Computed values

orthorhombic SiGe (space group Pmma, orthorhombic), +0.5% biaxial strain in the (001) plane / PET-OMat-S (machine-learned potential) (remark: without LO-TO splitting) / highest zone-center phonon: 466 cm⁻¹; vs experimental value: Si0.5Ge0.5 (diamond-type random alloy, Fd-3m): highest zone-centre phonon 490 cm⁻¹ (film, 300 K, Raman scattering)
tetragonal HfZrGe2O8 (space group I-4, tetragonal) / DFT-PBE (remark: without LO-TO splitting) / highest zone-center phonon: 745 cm⁻¹